Calculated properties

Q: What does DFT-r2SCAN give for a free-standing 2D crystal of AlBiSe (P21/m) (layer count 1)?
A: The calculated lowest direct bandgap is 1.487 eV.

Q: What does HISS+SOC give for the (010) surface of In3BAs2Sb2 (Cm) (8.4 Å film)?
A: The calculated lowest direct bandgap is 1.645 eV.

Q: What does HISS give for SrCaGe (P4/nmm)?
A: The calculated lowest direct bandgap is 1.349 eV.

Q: What does r2SCAN+D3(BJ) give for a free-standing 2D crystal of Hf3TiS8 (R-3m) (3L)?
A: The calculated lowest direct bandgap is 0.925 eV.

Task: estimate the HSE12s result for a (101)-oriented film of Ra2TeH2 (~8 Å thick, indexed on the ordered crystal's axes).
Answer: calculated lowest direct bandgap 2.166 eV

Q: What does DFT-HSE06 give for InAl5As6 (C2)?
A: The calculated lowest direct bandgap is 2.159 eV and the orientationally averaged effective hole mass (harmonic average) is 0.240 m_e.

Task: estimate the DFT-HSE06 result for the (10-11) surface of KCaBr3 (R-3) (12.5 Å film).
Answer: calculated lowest direct bandgap 5.250 eV

Task: estimate the HISS result for MgTi3O6 (R-3).
Answer: calculated lowest direct bandgap 1.712 eV

Q: What does DFT-HSE06 give for the (110) surface plane of CaZnTeO5 (C2/c) (t_film = 10.1 Å)?
A: The calculated lowest direct bandgap is 3.970 eV.

Task: estimate the DFT-HSE06 result for the (010) surface plane of SrLaAgSTe2 (Cmcm) (t_film = 14.4 Å).
Answer: calculated lowest direct bandgap 1.766 eV

Q: What does r2SCAN+rVV10 give for a free-standing 2D crystal of WMoS3Te (Pm) (2L)?
A: The calculated lowest direct bandgap is 1.526 eV.

Q: What does HSEsol give for In2Ga3PAs4 (Imm2)?
A: The calculated lowest direct bandgap is 0.850 eV and the orientationally averaged effective hole mass (harmonic average) is 0.118 m_e.

Q: What does DFT-PBEsol give for the (101) surface plane of BaMg2Bi2 (I4/mmm) (t_film = 8.8 Å)?
A: The calculated lowest direct bandgap is 0.761 eV.

Q: What does DFT-HSE06 give for the (100) surface plane of Pb5SSe3Te (I4mm) (t_film = 6.5 Å)?
A: The calculated lowest direct bandgap is 1.308 eV.

Q: What does PBEsol+D3 give for the (11-20) surface plane of CdSnO3 (R3c) (t_film = 8.3 Å)?
A: The calculated lowest direct bandgap is 0.743 eV.
As measured, bulk CdSnO3 (Pnma) has a band gap of 3.0 eV (powder).

Q: What does DFT (LDA) give for PbSO3 (P21/m)?
A: The calculated lowest direct bandgap is 3.123 eV.

Q: What does HSEsol give for the (100) surface plane of NaCaClBr2 (Cmcm) (t_film = 6.2 Å)?
A: The calculated lowest direct bandgap is 4.785 eV.

Q: What does HLE17 give for the (010) surface plane of SrMgZn2F8 (Cmmm) (t_film = 10.6 Å)?
A: The calculated lowest direct bandgap is 6.274 eV.

Task: estimate the HISS+SOC result for the (010) surface plane of Cd4S3Te (Cm) (t_film = 4.2 Å).
Answer: calculated lowest direct bandgap 3.523 eV

Q: What does GW (G₀W₀@PBEsol) give for the (010) surface plane of Ca2MgS3 (Immm) (t_film = 13.8 Å)?
A: The calculated lowest direct bandgap is 4.689 eV.

Q: What does DFT-r2SCAN give for the (010) surface of MgHgS2 (Cm) (8.2 Å film)?
A: The calculated lowest direct bandgap is 2.196 eV.

Task: estimate the HSE12 result for BaZnCl4 (Pbcn).
Answer: calculated lowest direct bandgap 6.593 eV

Q: What does DFT-HSE06 give for LaYO3 (R-3)?
A: The calculated lowest direct bandgap is 5.979 eV.

Task: estimate the DFT-PBEsol result for the (101) surface plane of Rb2NiBr4Cl2 (I4/mmm) (t_film = 5.8 Å).
Answer: calculated lowest direct bandgap 0.416 eV

Q: What does HSE12s give for BaPb2C2O6F2 (R-3m)?
A: The calculated lowest direct bandgap is 5.557 eV.

Task: estimate the HSEsol result for the (001) surface plane of CuGaOS (P21/c) (t_film = 5.9 Å).
Answer: calculated lowest direct bandgap 3.411 eV

Task: estimate the HSEsol result for a (001) film of NaP (about 10 Å thick).
Answer: calculated lowest direct bandgap 1.726 eV

Q: What does HSEsol give for MgCuAs (P63mc)?
A: The calculated lowest direct bandgap is 0.394 eV.

Q: What does DFT-r2SCAN give for the (11-20) surface of Hf2N2Se (P63/mmc) (5.4 Å film)?
A: The calculated lowest direct bandgap is 1.745 eV.

Q: What does DFT-HSE06 give for the (001) surface plane of orthorhombic TlO4Cl (t_film = 11.2 Å)?
A: The calculated lowest direct bandgap is 6.308 eV.

Q: What does HISS give for the (100) surface plane of BeCN2 (I-4m2) (t_film = 14.8 Å)?
A: The calculated lowest direct bandgap is 6.080 eV.

Task: estimate the revTPSS result for the (001) surface plane of Si (P21/m) (slab thickness 15.7 Å, H-passivated).
Answer: calculated lowest direct bandgap 0.308 eV
Experiment gives bulk Si (phase not stated) a smallest direct gap of 3.4 eV (4 K).